DFT results

Task: estimate the rigid-ion Morse (force field) result for Zn2GeO4 (R-3) (-1% uniaxial strain along [0001]).
Answer: V/N 13 Å^3/atom
Measurements on unstrained Zn2GeO4 (R-3) find a volume of 13.41 Å³/atom (diffraction).

Task: estimate the GGA-PBEsol result for NiInLi₂F₈ (Cmmm).
Answer: V/N 11 Å^3/atom